Simulation summary

- NbW3S8 (space group Pmm2): PET-OMAD-S (machine-learned potential) (remark: doubtful: it includes the strain energy of another functional's geometry) E_f -0.97 eV per atom
- WZrS₄ (space group P6̄m2, no. 187): LDA (VWN) (remark: doubtful) D(E) averaged from about 0.2 eV below to about 0.2 eV above E_F 0.177 states/eV per atom
- HfNb₃ (space group P2/m, no. 10): RPBE (remark: doubtful) average Fermi velocity 3.534 10⁵ m/s
- niobium phosphide (space group I4₁md, no. 109), -2% strain applied along the [110] axis: PET-OMAD-S (machine-learned potential) (remark: without LO-TO splitting) maximum zone-center phonon frequency (no LO-TO splitting) 396 1/cm; vs expt.: unstrained NbP (non-centrosymmetric body-centred tetragonal (NbAs type), I41md): highest zone-centre phonon = 389.2 cm⁻¹ (single crystal, 300 K, polarized micro-Raman)
- ZrGeSi₂O₈ (space group Pm, no. 6): DFT (PBEsol) bulk modulus K 249 GPa
- BaTeF₆ (space group Fdd2, no. 43), -1% strain applied along the [010] axis: r2SCAN meta-GGA calculated band-gap energy 5.90 eV
- LaMnSi₂ (space group P4/mmm, no. 123): LAK D(E) averaged from about 0.2 eV below to about 0.2 eV above E_F 0.659 states/eV per atom, average Fermi velocity 2.804 10⁵ m/s
- GdRh₃Hg₃Ge₄ (space group P6̄m2, no. 187): PBE+U unit cell dimension a 7.854 Å, length of lattice vector c 3.888 Å
- Al₄TeSe₂S (space group P3, no. 143), +2% equibiaxial strain in (0001): PBE+D3(BJ) volume 26.0 Å^3/atom
- Sr₂TiFeO₆ (space group P4/mmm, no. 123), cell parameters taken from Sr₂RuFeO₆: r2SCAN meta-GGA net magnetic moment μ 0.38 μ_B/atom
- BaSrHfSnO₆ (space group I4̄, no. 82): DFT (PBE) (remark: without LO-TO splitting) maximum zone-center phonon frequency (no LO-TO splitting) 753 1/cm
- InGaO₃ (space group R32, no. 155), +2.4% equibiaxial strain in (0001): DFT-LDA calculated minimum vertical band gap 1.198 eV; vs expt.: unstrained InGaO3 (β-Ga2O3 type, C2/m): band gap = 3.3 eV (approximate)